Simulation summary

Crystal; Symmetry; System; Theory; Remark; Result; observed
Pb2BiNbO6; C2/m; -; HSE06; -; cell volume per atom 15 Å³/atom; -
Hf5C4O; R-3m; -; r²SCAN; -; E_f -1.5 eV/atom; -
Cu2SnS2Se; Cmc21; -; PBEsol; -; "cell parameter a 11.56 angstrom; b-axis length 6.685 angstrom; lattice parameter c 6.411 angstrom; ρ 5.212 g/cm3; mean nearest-neighbor separation 2.324 angstrom"; -
C4H4FN3O; P21/c; at p = 6 GPa; rVV10; doubtful: the cell isn't fully relaxed; effective mass of electrons 2.79 m_0; -
Ir3Au2; R-3m; -; PBEsol; -; density of states within about 0.2 eV of the Fermi energy 1.012 states/eV per atom; -
Cd2HfZrN4; P2/m; -; HSE06; -; lowest zone-center optical phonon frequency (negative if imaginary) 69.46 cm⁻¹; -
MgPt2Ni; P4/mmm; spins antiparallel between neighbouring (100) planes; PBEsol; -; "density of states within about 0.4 eV of the Fermi energy 0.940 states/eV per atom; spin polarisation in the vicinity of the Fermi level -13.20 %; E − E(FM start) 0.00 meV per Ni atom"; -
InGa3AsSb3; P3m1; cell parameters taken from InGa3PSb3; r²SCAN; -; density of states within about 0.2 eV of the Fermi energy 0.049 states/eV per atom; -
monoclinic benzene (C6H6); P21/c; at 1.5 GPa; rVV10; doubtful; harmonic mean of the directional hole effective masses 2.119 m_0; -
V2W2Mo3; C2/m; -; PBEsol; -; E_f -0.1 eV/atom; -
GaB2As2Sb; Imm2; ε_biax = +1% in the (100) plane, all other strains zero; mTASK; -; density of states within about 0.2 eV of the Fermi energy 0.043 states/eV per atom; -
CsRbNaYCl6; F-43m; -; optB88-vdW; -; E_f -2.4 eV/atom; -
Ti2Cu6B; Fm-3m; -; BEEF-vdW; -; E_f 0.2 eV/atom; -
AlBiS2; P2/c; -; PET-OMAD-S (machine-learned potential); -; cell volume per atom 22 Å³/atom; -
bismuthinite (Bi2S3); Pnma; -2% uniaxial strain along [001]; rev-vdW-DF2; -; cell volume per atom 25 Å³/atom; unstrained Bi2S3 (Pnma): volume 25.36 Å³/atom (diffraction)
B4NAsSb2; Amm2; -; PBEsol; -; density of states within about 0.2 eV of the Fermi energy 0.118 states/eV per atom; -
PdAu4Ag; F-43m; -; WC; -; density of states within about 0.2 eV of the Fermi energy 0.339 states/eV per atom; -
Tl4WO5; I4; -; HSE06+BSE; -; refractive index at 589 nm including excitonic effects 3.134; -
Sr2LiAuIn4; Amm2; -; HSE06; -; E_f -0.5 eV/atom; -
Cu2CdGeS4; Pmn21; at 12 GPa; r²SCAN-L; -; median of the energy distribution of optical transitions 5.455 eV; -
KVS2O8; C2/m; -; PBEsol+DMFT; -; "largest paramagnetic-state d-shell local moment at long times 1.972 μ_B; max. d-shell μ_inst 2.151 μ_B"; -
PbHg3Te4; I-42m; -; PBE0; -; cell volume per atom 38 Å³/atom; -
La6BiSbS6; Cm; -; MACE-MPA-0 (machine-learned potential); without LO-TO splitting; highest optical phonon frequency at Γ 263 cm⁻¹; -
La4RhAg2In; R-3m; ε_biax = +3% in the (0001) plane; PBEsol; -; "density of states within about 0.2 eV of the Fermi energy 0.865 states/eV per atom; elastic strain energy 14.51 meV per atom; ⟨σ∥⟩ (tension positive) 2.836 GPa"; -
HfFe6Ge6; P6/mmm; ε_biax = -1.6% in the (10-10) plane; BLYP; -; magnetic moment per atom 0.6 μB/atom; -
ordered Hg0.4Mg0.6Te; R3m; -; HSE06; -; E_f -0.7 eV/atom; -
AgLaPt2Al2; P-3m1; -; PET-MAD-S 1.6 (machine-learned potential); without LO-TO splitting; highest optical phonon frequency at Γ 288 cm⁻¹; -
SrIrFe; Imma; -; LDA; -; "density of states within about 0.2 eV of the Fermi energy 0.931 states/eV per atom; spin polarisation in the vicinity of the Fermi level -56.09 %; maximum site-projected spin moment 2.607 μ_B"; -
Cr3Ge; Fm-3m; ε_biax = -1% in the (111) plane; r²SCAN; -; "density of states within about 0.2 eV of the Fermi energy 0.618 states/eV per atom; average band velocity magnitude at EF 2.411 10⁵ m/s; spin polarisation in the vicinity of the Fermi level -98.75 %; maximum site-projected spin moment 2.776 μ_B; M_orb for the most magnetic atomic species -0.004 μ_B; elastic strain energy 1.835 meV per atom"; -
CdHgSeTe; P4/nmm; -; r²SCAN; -; E_f -0.3 eV/atom; -
BAs; P42/mnm; cell parameters taken from BP; HSE06; -; calculated band gap Eg 0.7 eV; unstrained BAs (F-43m): band gap 1.8 eV (approximate value)
MnCoAl2; P4/mmm; -; r²SCAN; -; "density of states within about 0.2 eV of the Fermi energy 0.531 states/eV per atom; average band velocity magnitude at EF 4.523 10⁵ m/s; spin polarisation in the vicinity of the Fermi level -11.77 %; maximum site-projected spin moment 3.075 μ_B"; -